DFT results

At the r²SCAN level, MgNi4As2 in P42/mnm shows a density of states within about 0.4 eV of the Fermi energy of 0.596 states/eV per atom. At the TM level, Sn substituting for Ga in LaPd₄Ga in Cmmm, no. 65 (12.5% Sn) shows a density of states within about 0.4 eV of the Fermi energy of 0.388 states/eV per atom. According to r2SCAN+SOC, a TaP(100) slab in I4₁md, no. 109 (8.3 Å film) has a WF of 4.85 eV. According to PBEsol, the (110) surface of CrMnAl2 in P4mm (10.2 Å film) has a surface energy per unit area of 2.09 J/m2. At the HSEsol level, the (110) surface of Mg3PdZn in C2/m (8.7 Å film) shows a calculated band-gap energy of 0.00 eV. At the r²SCAN level, Al substituting for B in SrB₂F₈ in C2/m, no. 12 (1 in 8) (remark: doubtful) shows a substitution energy of -2.02 eV. At the PBEsol level, PdCuAsO in P4/nmm shows a formation energy of -0.32 eV/atom. According to PBEsol, Rh substituting for Fe in L12 FePt₃ in Pm-3m, no. 221 (1 in 8) (remark: not the ground state) has a density of states within about 0.4 eV of the Fermi energy of 1.093 states/eV per atom, a DOS spin polarization near EF of -29.67 %, a net spin magnetic moment per cell of 28.85 Bohr magnetons and a largest local magnetic moment (spin contribution) of 3.304 Bohr magnetons. At the r²SCAN level, a neutral Ir monovacancy (site 1 of 5) in ScHf₃Ir₁₂ in P4/mmm, no. 123 (32-atom cell, from the pure elements) shows an E_form of 2.68 eV. At the HSE06 level, a neutral As vacancy in Nb4NiAs in P4/mcc (24-atom cell) shows a density of states within about 0.4 eV of the Fermi energy of 0.736 states/eV per atom. According to r²SCAN, Co substituting for Ir in IrPd₇ in Fm-3m, no. 225 (1 in 4) has a DOS spin polarization near EF of -26.85 %, a net spin magnetic moment per cell of 14.86 Bohr magnetons and a largest local magnetic moment (spin contribution) of 2.341 Bohr magnetons. At the PBEsol level, a CsLiSeO₄(110) slab in F-43m, no. 216 (8.6 Å film) shows a surface energy per unit area of 0.30 J/m2. At the r²SCAN level, Ga substituting for In (site 1 of 2) in In₃AlAs₄ in P-4m2, no. 115 (1 in 12) shows a unit-cell edge length a of 4.221 Å, a lattice constant c of 11.93 Å, an average bond length at the dopant site (4 nearest neighbors) of 2.480 Å and a relative change in volume per atom of -1.390 %. At the r²SCAN level, Cl substituting for S in Ag3GeS4 in I-42m (1 in 16) shows a density of states within about 0.4 eV of the Fermi energy of 0.484 states/eV per atom. According to r²SCAN, Sn₂Se₃ in R-3c, no. 167 (remark: doubtful: it includes the strain energy of another functional's geometry) has a formation energy of -0.31 eV/atom. At the r²SCAN level, In5GaP2Sb4 in Cm shows a calculated density of 5.366 g/cm^3, an average nearest-neighbor distance ⟨dNN⟩ of 2.622 Å, a unit-cell edge length a of 19.23 Å, a unit-cell edge length b of 4.437 Å, a lattice constant c of 8.888 Å and a lattice parameter β (conventional cell) of 103.3 deg. At the HSE06 level, an YSc₂Ni₃(110) slab in P4/mmm, no. 123 (4.5 Å film) shows a calculated band-gap energy of 0.00 eV. At the HSE06 level, Si substituting for P in CoPSe in P2₁/c, no. 14 (1 in 8) shows a calculated largest gap near EF of 0.496 eV and a calculated HOMO-LUMO gap of 0.000 eV. According to TM, the (100) surface of Fe2Co3Ni2 in C2/m (7.7 Å film) has a WF of 4.22 eV. At the HSE06 level, As substituting for Bi in Pd3Bi3Sb in R-3 (1 in 12) (remark: doubtful: it includes the strain energy of another functional's geometry) shows a substitution energy of 0.34 eV. At the BEEF-vdW level, Ti2WCr3 in P4/mmm shows a density of states within about 0.4 eV of the Fermi energy of 1.268 states/eV per atom, a DOS spin polarization near EF of -17.40 % and a largest local magnetic moment (spin contribution) of 1.416 Bohr magnetons. According to PET-MAD-S 1.6 (machine-learned potential), a neutral Ir monovacancy (site 2 of 2) in Mg₃Ir₂ZnSi₂ in P3m1, no. 156 (32-atom cell, from the pure elements) has an E_form of 3.65 eV. At the HSE06 level, an In₃Ga₂Sb₅(100) slab in I-4m2, no. 119 (6.7 Å film) shows a calculated band-gap energy of 0.51 eV. At the HSE06 level, melilite-type Sr₂MgSi₂O₇ shows a calculated largest gap near EF of 6.333 eV and a calculated HOMO-LUMO gap of 6.333 eV. When Sr2MgSi2O7 (P-421m) is measured, the optical gap is 7.0 eV (roughly, between 10 K and room temperature, from the excitation spectra of Eu²⁺).